Computed values

Crystal & Symmetry & System & Method & Calculated bandgap [eV] & experimental value \\
\hline
Ni3Cu2Al & P-3m1 & - & r2SCAN+rVV10 & 0.00 & - \\
tetragonal CrLi₂NaO₄ & I-42m & (100) surface plane, 10.0 Å slab & r²SCAN & 0.32 & - \\
orthorhombic HgCdOSe & Pca2₁ & (100) surface plane, 13.4 Å slab & HSE12s+SOC & 0.91 & - \\
tetragonal PdPtCaGe₂ & I-4m2 & - & HSE06 & 0.00 & - \\
tetragonal Co₂CaN₂ & I4/mcm & - & WC & 0.00 & - \\
orthorhombic AlZn₂Au₂ & Cmc2₁ & (110) surface plane, 12.5 Å slab & HSE12 & 0.00 & - \\
Ba2In & Pnma & - & SOGGA & 0.00 & - \\
B20 NiSi & P213 & (001) surface, 11.2 Å film & LDA & 0.00 & bulk NiSi (Pnma): band gap = 0 eV (a metal, no gap) \\
monoclinic Bi₂CaO₄ & C2/m & - & vdW-DF3-opt2 & 1.79 & - \\
Sr2AlGeBi & P21/m & - & HSEsol & 0.00 & - \\
trigonal In₂Cu₂AgNi & P3m1 & (11-20) surface plane, 8.8 Å slab & HSE06 & 0.00 & - \\
Al2Ge2O7 & C2/c & (001) surface, 9.1 Å film & PBEsol & 3.27 & - \\